DFT results

Be1 Mn1 S4 Zn2 (I$\bar{4}$2m), at the lattice parameters of MgBeZn$_{2}$S$_{4}$ by optB86b-vdW => magnetic moment per atom 0.6 Bohr magnetons per atom
Mg3 N2 O1 Zn1 (P4/mmm) by r2SCAN => volume 11 Å3/atom
Mo2 Ru1 Si2 (C2/m) by PBEsol => formation enthalpy -0.3 eV atom⁻¹
Al2 Cu1 Ni3 (P3m1) by PBEsol => N(E) within ~0.2 eV of E$_{F}$ 0.712 states/eV per atom
C$_{6}$H$_{7}$IO$_{3}$ (P1) by LDA => electron effective mass 2.08 m_e
ε-tellurium(IV) iodide, uniaxial strain ∥ [001]: +2.25%, transverse dimensions constant by PBE0@PBE => computed energy gap 3.1 eV
InMgSb (R3m), -3.6% biaxial strain in the (0001) plane, other dimensions held by PET-OMat-S (machine-learned potential) (remark: doubtful: it relaxed to a cell whose proportions differ from the given one's by over 8%) => total energy per atom referenced to zero strain 17.93 meV/atom, ⟨σ$_{∥}$⟩ (tension positive) -3.087 GPa
AlGa2N2P (Imm2) by MS2 (remark: doubtful: it includes the strain energy of another functional's geometry) => formation enthalpy -0.6 eV atom⁻¹
Cu1 F6 In1 Rb1 (P312) by LDA => maximum site-projected spin moment 0.740 Bohr magnetons
Co2 Cr1 Mn1 Zr2 (Cmcm) by r2SCAN (remark: doubtful: it relaxed to a cell whose proportions differ from the given one's by over 8%) => N(E) within ~0.4 eV of E$_{F}$ 0.752 states/eV per atom, degree of spin polarisation around E$_{F}$ -8.72 %, shear modulus (VRH average) 69.22 GPa, Hill Young's modulus E$_{H}$ 176.4 GPa, maximum site-projected spin moment 3.066 Bohr magnetons, ν$_{H}$ 0.274
Co2Pt2Ni3Al7 (P4/mmm) by PBEsol => volume 12 Å3/atom
Ta4Mo3 (C2/m), +0.5% biaxial strain in the (001) plane by r2SCAN => N(E) within ~0.2 eV of E$_{F}$ 0.690 states/eV per atom, total energy per atom referenced to zero strain 0.900 meV/atom, ⟨σ$_{∥}$⟩ (tension positive) 1.850 GPa
ordered SnSe$_{0.5}$Te$_{0.5}$ (Pmn2$_{1}$) by GW (G0W0@HSE06) => computed smallest direct gap 1.179 eV
As1 Cl6 Cs2 Cu1 (Fm$\bar{3}$m) by PBEsol => volume 25 Å3/atom
Hf4 In5 Pt2 (P2/m), biaxially strained by -2.25% in the (001) plane by PBEsol => N(E) within ~0.4 eV of E$_{F}$ 0.549 states/eV per atom, total energy per atom referenced to zero strain 8.762 meV/atom, ⟨σ$_{∥}$⟩ (tension positive) -3.213 GPa
C2 Cr1 Fe1 Na6 O14 Si2 (Pm), applied [010]–[100] shear of +1.5% by r2SCAN (remark: not the ground state) => magnetic moment per atom 0.3 Bohr magnetons per atom
S4 Se2 Ti1 V2 (P3m1) by HSE06 => magnetic moment per atom 0.2 Bohr magnetons per atom
H6 K1 Mn1 Na1 (I$\bar{4}$m2) by PBEsol+DMFT => largest persistent d-electron local moment in the paramagnet 3.255 Bohr magnetons, largest unscreened (instantaneous) d-shell local moment 3.412 Bohr magnetons
burnt lime (CaO) (P6$_{3}$/mmc) by PBEsol => computed smallest direct gap 3.400 eV; vs experiment: CaO (Fm-3m): smallest direct gap 7.08 eV (assigned to Γ though others put the least direct gap at X, at an unstated temperature)
ordered In$_{0.2}$Al$_{0.8}$N (Imm2) by LDA => volume 11 Å3/atom
Cs1 O4 Rb1 Re1 (I$\bar{4}$) by PBEsol (remark: doubtful: two programs disagree under PBEsol) => maximum site-projected spin moment 0.557 Bohr magnetons
Al3 Co4 Ti1 (P4/mmm), +2.4% biaxial strain in (110), no Poisson relaxation by r2SCAN => computed energy gap 0.0 eV
Ni3In2Te2 (C2/m), +1.5% biaxial strain in the (100) plane by r2SCAN+rVV10 => N(E) within ~0.2 eV of E$_{F}$ 0.483 states/eV per atom
Hf4Ru5Ga (P4/mmm) by r2SCAN => formation enthalpy -0.8 eV atom⁻¹
S8 Ta5 (C2/m), under 6 GPa pressure by rev-vdW-DF2 => N(E) within ~0.4 eV of E$_{F}$ 0.339 states/eV per atom
Ni3 O7 P1 (R3m) by PBE+U => cell length a 8.126 Å, c-axis length 6.746 Å
iridium diboride (IrB$_{2}$) (Pmmn) by rSCAN => computed energy gap 0.0 eV
A15 Nb$_{3}$In, ε_[110] = +0.75%, uniaxial by MS1 => computed energy gap 0.0 eV; vs experiment: unstrained Nb3In (Pm-3n): band gap 0 eV (a metal, no gap)
Ti4GeN2 (Cmcm), +3% uniaxial strain along [100], other dimensions held by PBEsol => N(E) within ~0.4 eV of E$_{F}$ 0.485 states/eV per atom
As1 Cd2 Cs1 Rb1 Sb1 (P1) by r2SCAN => volume 34 Å3/atom
Al1 B4 Sb5 (Imm2) by r2SCAN (remark: doubtful: the gap is so narrow that the bands may be inverted) => electron effective mass 0.30 m_e
ordered Zr$_{0.75}$Ti$_{0.25}$O$_{2}$ (P$\bar{4}$3m), biaxially strained by +1.2% in the (001) plane by HSE06 => volume 11 Å3/atom